NbOsSi (space group Pnma), (012) surface | r2SCAN meta-GGA | surface energy 2.65 J/m²
chalcopyrite CuAlS2 | r2SCAN meta-GGA | bulk modulus 88 GPa [observed: bulk modulus = 94 GPa (chalcopyrite)]
monoclinic Ba2 N8 Zr5 (space group Cm, #8), (20-1)-oriented surface | r2SCAN meta-GGA (remark: may be polar) | surface energy 0.96 J/m²
Al2HfO5 (space group P2/m) | r2SCAN meta-GGA | shear modulus 88 GPa | Young's modulus 228 GPa
trigonal Ca3 F8 S1 Sr2 (space group P-3m1, #164) | r2SCAN meta-GGA | net magnetic moment 0.00 μB per atom
tetragonal Cu2 Mg3 (space group P4/mbm, #127) | r2SCAN meta-GGA | shear modulus 38 GPa | Young's modulus 95 GPa
orthorhombic Lu2 O1 Sn1 (space group Cmcm, #63) | HSEsol | net magnetic moment 0.00 μB per atom
tetragonal Ac1 O4 V1 (space group I4_1/a, #88) | r2SCAN meta-GGA | formation energy -3.30 eV per atom
monoclinic Cd2 O5 Te1 (space group C2/c, #15) | r2SCAN meta-GGA | density 6.97 g/cm³ | cohesive energy 3.58 eV/atom
MgCdTe2 (space group P-4m2) | r2SCAN meta-GGA | net magnetic moment 0.00 μB per atom
triclinic Cl34 La12 O1 (space group P-1, #2) | r2SCAN+U, at the ground state's structure | estimated depth of Ce³⁺'s 5d level below the conduction band 0.44 eV
tetragonal Pt12 Th1 (space group I4/mmm, #139), (110)-oriented surface, another cut | r2SCAN meta-GGA | surface energy 1.68 J/m²
Ba-I, (110)-oriented surface | r2SCAN+rVV10 | work function 2.46 eV [observed: Ba (bcc, Im-3m): work function = 2.5 eV (photoelectric)]
tetragonal O3 Te1 (space group P4_2/nmc, #137) | r2SCAN meta-GGA | density 6.12 g/cm³ | energy above competing phases 31 meV/atom | cohesive energy 3.60 eV/atom [observed: O3 Te1 (α): density = 5.07 g/cm³]
monoclinic Ag2 Mg1 P2 S6 (space group C2/c, #15) | r2SCAN+rVV10 | formation energy -0.57 eV per atom
orthorhombic Cu1 Ga1 Si1 Te4 (space group I222, #23) | HSE06 hybrid DFT | calculated band gap 1.02 eV
BaCu2SnSe4 (space group P3121) | HSE06 hybrid DFT | calculated least direct gap 1.18 eV [observed: BaCu2SnSe4 (Ama2): band gap = 1.72 eV (powder)]
tetragonal As8 K2 Sn2 Zn7 (space group P-4m2, #115) | r2SCAN+rVV10 | volume 23.1 Å³ per atom
IrPd2Sb3 (space group Pnma), (001) surface | r2SCAN meta-GGA | surface energy 0.80 J/m²
Th2CSb (space group R-3m) | r2SCAN+rVV10 | formation energy -0.72 eV per atom
trigonal Al1 Ba2 Cu4 Si1 (space group P-3m1, #164) | r2SCAN meta-GGA | bulk modulus 59 GPa
NiPt2 (space group P-3m1) | r2SCAN+rVV10 | net magnetic moment 0.00 μB per atom
monoclinic Al3 O6 V1 (space group P2/c, #13) | r2SCAN+U | shear modulus 135 GPa | Young's modulus 343 GPa
orthorhombic Ba1 In4 Ir1 (space group Pmma, #51) | r2SCAN meta-GGA | bulk modulus 55 GPa
CuPt-ordered InGaAs2 (space group R3m) | r2SCAN meta-GGA | density 5.42 g/cm³ | energy above competing phases 34 meV/atom | cohesive energy 3.13 eV/atom
hexagonal Os1 Re3 Y1 Zr1 (space group P6_3mc, #186) | r2SCAN meta-GGA | formation energy -0.34 eV per atom
orthorhombic Cu1 Li1 Na1 P1 (space group Pmn2_1, #31), (101)-oriented surface | r2SCAN meta-GGA | surface energy 0.41 J/m²
monoclinic Ca1 Ga2 O7 Sm2 (space group Cc, #9) | r2SCAN meta-GGA | density 6.81 g/cm³
rhombohedral La3 S1 Te3 (space group R3c, #161) | r2SCAN+rVV10 | net magnetic moment 0.00 μB per atom
orthorhombic Al1 Ba1 K1 Te3 (space group Pnma, #62) | r2SCAN+rVV10 | volume 36.4 Å³ per atom
monoclinic Cu11 Mn1 O16 P3 Si1 (space group Pm, #6) | r2SCAN meta-GGA | volume 11.6 Å³ per atom
trigonal Al2 Au3 Ga2 Pd3 Zn2 (space group P-3m1, #164) | revTPSS | formation energy -0.47 eV per atom